First-principles data

Cu2AlBS4 (space group #121) | hybrid DFT (HSE06) | theoretical band gap 2.65 eV
CsVBr3 (space group #194) | r²SCAN+U+rVV10 | site magnetic moment (max.) 2.54 μ_B | saturation magnetic polarisation Js 0.00 T | lowest energy among non-FM spin configurations, referenced to FM -90 meV per magnetic atom; vs observed: ordered moment 1.87 μB (CsNiCl3 type, for V, neutron diffraction)
Hf2CN (space group #166) | DFT (r2SCAN) | magnetic moment 0.00 Bohr magnetons per atom
BaLaCuS3 (space group #63) | hybrid DFT (HSE06) | theoretical minimum vertical gap between the valence and conduction bands 2.49 eV
TlAuTe (space group #51) | hybrid DFT (HSE06) | theoretical band gap 0.00 eV
PtRh2O4 (space group #14) | DFT (r2SCAN) | mass density 9.95 g/cm3 | decomposition energy (negative if stable) 119 meV per atom | cohesion energy 4.69 eV atom⁻¹
Hf6SnSi2 (space group #174), nonmagnetic calculation | DFT (r2SCAN) | shear modulus 81 GPa | E 203 GPa
KBiTi2O6 (space group #146) | r²SCAN+rVV10 | mass density 6.00 g/cm3 | decomposition energy (negative if stable) 11 meV per atom | cohesion energy 5.75 eV atom⁻¹; vs observed: K0.5Bi0.5TiO3 (alloy, tetragonal, P4mm): density 5.77 g/cm³ (ceramic, 298 K, X-ray density, powder XRD Rietveld)
AcPt3B (space group #99) | DFT (PBE) | magnetic moment 0.00 Bohr magnetons per atom
WO3 (space group #14) | r²SCAN+D4 | mass density 7.41 g/cm3; vs observed: WO3 (triclinic, P-1): density 7.16 g/cm³
MnO (space group P-6m2) | r²SCAN+U | site magnetic moment (max.) 4.25 μ_B | saturation magnetic polarisation Js 0.00 T | lowest energy among non-FM spin configurations, referenced to FM -98 meV per magnetic atom; vs observed: MnO (phase not stated): ordered moment 4.58 μB (for Mn, type-II antiferromagnetic phase)
Tl2ReF6 (space group #225) | r²SCAN+rVV10 | shear modulus 7 GPa | E 20 GPa
LiBe2(BO3)Cl2 (space group #146) | hybrid DFT (HSE06) | theoretical minimum vertical gap between the valence and conduction bands 6.37 eV
YbIn2Se4 (space group #66) | r²SCAN+rVV10 | volume per atom 26.7 Å^3/atom
Sr2CrOsO6 (space group Fm-3m) | DFT (r2SCAN) | mass density 7.18 g/cm3 | decomposition energy (negative if stable) -74 meV per atom | cohesion energy 5.65 eV atom⁻¹
Li2NiGaO4 (space group #2) | r²SCAN+U | volume per atom 8.6 Å^3/atom
LiV4O5 (space group #2) | r²SCAN+U | mass density 5.09 g/cm3 | decomposition energy (negative if stable) -1 meV per atom | DOS at EF 0.17 per eV per atom
Sc2RuAu (space group #225) | DFT (r2SCAN) | theoretical band gap 0.00 eV
SnSe (space group P-3m1) | vdW-DF-cx | volume per atom 28.8 Å^3/atom; vs observed: SnSe (Fm-3m): volume 27.27 Å³/atom (diffraction)
Ti3Cd5B4 (space group #187) | DFT (r2SCAN) | compression modulus 115 GPa
SrGeOsO5 (space group C2/c) | DFT (r2SCAN) | mass density 6.88 g/cm3 | cohesion energy 5.44 eV atom⁻¹
U3ZrN4 (space group #221) | DFT (r2SCAN) | ΔHf -1.61 eV atom⁻¹
LuNiO3 (space group #62) | r²SCAN+rVV10 | mass density 9.26 g/cm3 | decomposition energy (negative if stable) -41 meV per atom | cohesion energy 6.18 eV atom⁻¹
RbAgCuF6 (space group #15) | r²SCAN+rVV10 | volume per atom 14.8 Å^3/atom
Os2TiSn (space group #225) | hybrid DFT (HSE06) | theoretical band gap 0.70 eV
Ag2TiO3 (space group #44) | r²SCAN+rVV10 | volume per atom 12.2 Å^3/atom; vs observed: Ag2TiO3 (C2/c): volume 13.18 Å³/atom (diffraction)
Hg3Te2S (space group #5) | hybrid DFT (HSE06) | theoretical band gap 1.15 eV
FeVO3(OH) (space group #9) | hybrid DFT (HSE06) | site magnetic moment (max.) 3.94 μ_B | saturation magnetic polarisation Js 0.00 T
Tl2SnF6 (space group #225) | DFT (r2SCAN) | ΔHf -2.43 eV atom⁻¹
NaReO3 (space group #2) | DFT (r2SCAN) | volume per atom 12.6 Å^3/atom
Nb4Rh3B3 (space group Pm-3m), (100) surface | DFT (r2SCAN) | surface energy 2.07 J/m^2
K2Cu2Te5 (space group #63) | r²SCAN+rVV10 | ΔHf -0.51 eV atom⁻¹